Computed values

Task: estimate the PBE+D3(BJ) result for a sheet of PtSSe (parallel-stacked bilayer, S on top of Pt).
Answer: lattice parameter a 3.620 angstrom, average nearest-neighbor distance 2.444 angstrom, separation of the outermost nuclei along the surface normal 8.048 angstrom and vertical separation of the two layer centers 5.469 angstrom

Task: estimate the rev-vdW-DF2 result for a sheet of SnBiSbTe₄ (parallel-stacked bilayer, Te on top of Bi).
Answer: lattice parameter a 4.376 angstrom, average nearest-neighbor distance 3.093 angstrom, separation of the outermost nuclei along the surface normal 25.55 angstrom and vertical separation of the two layer centers 14.32 angstrom

Q: What does rev-vdW-DF2 give for a sheet of NiSO (two layers, turned 180°, O over Ni)?
A: The lattice parameter a is 3.065 angstrom, the average nearest-neighbor distance is 2.047 angstrom, the separation of the outermost nuclei along the surface normal is 6.790 angstrom and the vertical separation of the two layer centers is 4.631 angstrom.

Q: What does PBE+D3(BJ) give for a sheet of ordered In₀.₅Ga₀.₅S (bilayer, 180° twist, S above a hollow site)?
A: The lattice parameter a is 3.728 angstrom, the average nearest-neighbor distance is 2.447 angstrom, the separation of the outermost nuclei along the surface normal is 12.83 angstrom and the vertical separation of the two layer centers is 7.882 angstrom.

Task: estimate the DFT (r2SCAN) result for ordered In₀.₅Ga₀.₅Sb [#21].
Answer: lattice parameter a 3.161 angstrom, b lattice parameter 8.025 angstrom, cell length c 8.064 angstrom, mass per unit volume 6.949 g cm⁻³, average nearest-neighbor distance 2.904 angstrom and mean interatomic distance between indium and its 6 nearest neighbouring atoms 3.090 angstrom

When CdS (P63mc) is measured, a = 4.136, c = 6.714 Å and the density is 4.8 g/cm³ (hexagonal).
Q: What does DFT (r2SCAN) give for wurtzite CdS [#186]?
A: The lattice parameter a is 4.167 angstrom, the cell length c is 6.773 angstrom, the mass per unit volume is 4.710 g cm⁻³, the average nearest-neighbor distance is 2.547 angstrom and the mean interatomic distance between cadmium and its 4 nearest neighbouring atoms is 2.548 angstrom.

In experiments on SbSI (Pnma), a = 8.49, b = 4.16, c = 10.1 Å (diffraction, on the paper's own axes) and the density is 5.33 g/cm³ (308 K, X-ray).
Task: estimate the PBE+D3(BJ) result for SbSI [#62].
Answer: lattice parameter a 8.433 angstrom, b lattice parameter 4.056 angstrom, cell length c 10.10 angstrom, mass per unit volume 5.395 g cm⁻³, average nearest-neighbor distance 2.711 angstrom and mean interatomic distance between antimony and its 3 nearest neighbouring atoms 2.626 angstrom

Q: What does PBE+D3(BJ) give for a sheet of cadmium scandium selenide (CdSc₂Se₄) (bilayer, one layer rotated by 180°, Se directly above Sc)?
A: The lattice parameter a is 4.156 angstrom, the average nearest-neighbor distance is 2.554 angstrom, the separation of the outermost nuclei along the surface normal is 22.84 angstrom and the vertical separation of the two layer centers is 12.96 angstrom.